As measured, CuInS2 (I-42d) has an electron mass of 0.16 m_e. According to r2SCAN meta-GGA, CuAu-ordered CuInS2 has an electron effective mass of 0.08 m_e. According to HSE06 hybrid DFT, Pb3SnSTe3 [R3m] has an electron effective mass of 0.14 m_e. At the r2SCAN meta-GGA level, Al7As5Sb2 [R3m] shows an electron effective mass of 0.34 m_e. At the mBJ level, NaIrTe2 [R3m] shows an electron effective mass of 0.31 m_e. According to DFT (PBEsol), Cd2AlAsN4 [Pmn2_1] has an electron effective mass of 0.17 m_e. At the HSE06 hybrid DFT level, K2MgSiTe4 [I-4] shows an electron effective mass of 0.96 m_e. At the DFT (PBEsol) level, Cd2HgZn3Se6 [P3m1] (remark: doubtful: the gap is so narrow that the bands may be inverted) shows an electron effective mass of 0.04 m_e. At the r2SCAN+D3(BJ) level, Ga4Se3Te3 [Cm] shows an electron effective mass of 0.33 m_e.